Calculated properties

[PET-OMat-S (machine-learned potential)] orthorhombic PtSi₂C₂Sn (Imm2, #44), +1% uniaxial strain along [100]: volume = 14.5 Å³/atom
[PBE+D3(BJ)] monoclinic SnGeSi₂O₈ (C2, #5), -1.6% uniaxial strain along [100]: electron effective mass = 0.56 m_e
[GGA-PBEsol] monoclinic Cd₂WMoO₈ (P2, #3), +2.4% uniaxial strain along [001], other dimensions held: calculated smallest direct gap = 2.509 eV
[PET-MAD-S 1.6 (machine-learned potential)] tetragonal ZrMoS₅ (I4mm, #107): volume = 35.1 Å³/atom
[GGA-PBEsol] trigonal ZrMoN₂ (P3̄m1, #164): formation energy = -1.05 eV/atom
[GGA-PBE] hexagonal MoFeCo₂P₂ (P6̄2m, #189): density of states within about 0.4 eV of the Fermi level = 0.753 states/eV per atom, spin polarisation near the Fermi level = -20.07 %, largest spin moment on one atom = 1.818 μB
[SCAN] tetragonal Ba₂HfReO₆ (P4/mmm, #123), +2.25% shear strain between [110] and [001]: density of states within about 0.2 eV of the Fermi level = 0.245 states/eV per atom, energy relative to the unstrained cell = 1.999 meV/atom, shear stress = 2.060 GPa
[EAM (force field)] Fe3Co8Pd (P2/m), -1% biaxial strain in the (010) plane: energy relative to the unstrained cell = 0.756 meV/atom, mean in-plane stress, positive in tension = -1.075 GPa
[WC] HfVS₂Se₂, sheet: work function = 5.58 eV
[SevenNet-0 (machine-learned potential)] orthorhombic CaZn₂Cu₃ (Cmmm, #65), -1.5% uniaxial strain along [100]: volume = 16.0 Å³/atom
[GGA-PBE] GaSc2BN4 (Pm), on the lattice of GaAl2BN4: mean distance to the nearest neighbour = 1.716 Å, mean distance from the Sc site to its 4 nearest neighbours = 1.941 Å
[optB86b-vdW] MoWTe₄, sheet: ionization potential = 4.96 eV
[DFT-LDA] orthorhombic MnZn₃SeTe₃ (Amm2, #38), at 2 GPa: magnetic moment = 0.62 μB/atom
[GGA-PBEsol] hexagonal SiO₂ (P6₄22, #181), -2.4% biaxial strain in the (0001) plane, other dimensions held: calculated smallest direct gap = 5.870 eV [experiment: unstrained SiO2 (P42/mnm): optical gap = 8.75 eV (single crystal, 290 K, optical absorption threshold)]
[MACE-MPA-0 (machine-learned potential)] rhombohedral Fe₂RuNi₂ (R3̄m, #166) (remark: without LO-TO splitting): highest zone-center phonon = 255 cm-1
[r²SCAN] monoclinic ZrTi₃O₈ (P2, #3), -0.8% uniaxial strain along [001]: lattice constant a = 4.686 Å, lattice constant b = 5.569 Å, lattice constant c = 4.938 Å, density = 4.676 g/cm³, mean distance to the nearest neighbour = 1.888 Å, shortest distance from O to its first shell of neighbours = 1.860 Å
[vdW-DF-C09] monoclinic MgCd₃S₄ (Pm, #6): electron effective mass = 0.16 m_e
[WC] cubic Li₂CuBi (Fm3̄m, #225), at 16 GPa: density of states within about 0.2 eV of the Fermi level = 0.279 states/eV per atom, mean Fermi velocity = 8.328 10⁵ m/s
[GGA-PBE] tetragonal NaRhGe₃ (I4mm, #107): calculated band gap = 0.00 eV
[GGA-PBEsol] spinel MnIn₂O₄: calculated band gap = 0.19 eV
[DFT-LDA] hexagonal TlAlSiO₄ (P6₃, #173) (remark: doubtful): electron effective mass = 0.75 m_e
[GGA-PBEsol] Al2PSb (R3m), +2% biaxial strain in the (0001) plane (remark: without LO-TO splitting): highest zone-center phonon = 408 cm-1
[PBE+D3(BJ)] orthorhombic BP (Fmm2, #42): density = 2.189 g/cm³, mean distance to the nearest neighbour = 1.844 Å, lattice constant a = 3.201 Å, lattice constant b = 7.165 Å, lattice constant c = 5.528 Å, shortest distance from B to another atom = 1.844 Å [experiment: BP (sphalerite, F-43m): density = 2.97 g/cm³ (theoretical (X-ray) density)]
[PBE+D3(BJ)] WMoSe4 (P-6m2), +3.6% shear strain between [1-100] and [11-20]: energy relative to the unstrained cell = 6.165 meV/atom, shear stress = 2.767 GPa